DFT results

Task: estimate the r2SCAN result for Na5La6O6Br13 (Cmm2).
Answer: volume 24.9 Å³ per atom

Task: estimate the PBE result for hexagonal lithium iron arsenide (LiFeAs) (P-62m, No. 189).
Answer: volume 14.6 Å³ per atom
When LiFeAs (P4/nmm) is measured, the volume is 14.94 Å³/atom (100 K, diffraction).